Calculated properties

Within r²SCAN, Rb16K7InRh8Cl48 in P-3m1 is found to have a volume of 33.1 Å³/atom.
Ag8In8NTe15 in C2 was studied in r²SCAN, where its volume equals 32.4 Å³/atom.
BaSeF$_{6}$ in R$\bar{3}$m, #166 was studied in r2SCAN+rVV10, where its volume equals 14.6 Å³/atom.
Within r²SCAN, double perovskite Ca$_{2}$AlTaO$_{6}$ is found to have a volume of 11.1 Å³/atom.
Ca$_{3}$Al$_{8}$IrO$_{16}$ in Cm, #8 was studied in r²SCAN, where its volume equals 10.3 Å³/atom.
ScNi2Ge in Fm-3m was studied in r²SCAN, where its volume equals 13.3 Å³/atom.
Co$_{15}$Ga$_{16}$ in Fm$\bar{3}$m, #225 was studied in r²SCAN, where its volume equals 11.9 Å³/atom.
MgZn7Se8 in F-43m was studied in r²SCAN, where its volume equals 23.2 Å³/atom.
Within r2SCAN+U, anatase TiO2 in I41/amd is found to have a volume of 11.5 Å³/atom. Experiment gives TiO2 (I41/amd) a volume of 11.37 Å³/atom (298 K, diffraction).
Within r²SCAN, Ti$_{2}$Ge$_{3}$ in Fmmm, #69 is found to have a volume of 16.4 Å³/atom.
Within r2SCAN+rVV10, U$_{2}$AlC$_{2}$ in I4/mmm, #139 is found to have a volume of 16.0 Å³/atom.
Within r²SCAN, MnCo5Ga2 in R-3m is found to have a volume of 11.5 Å³/atom.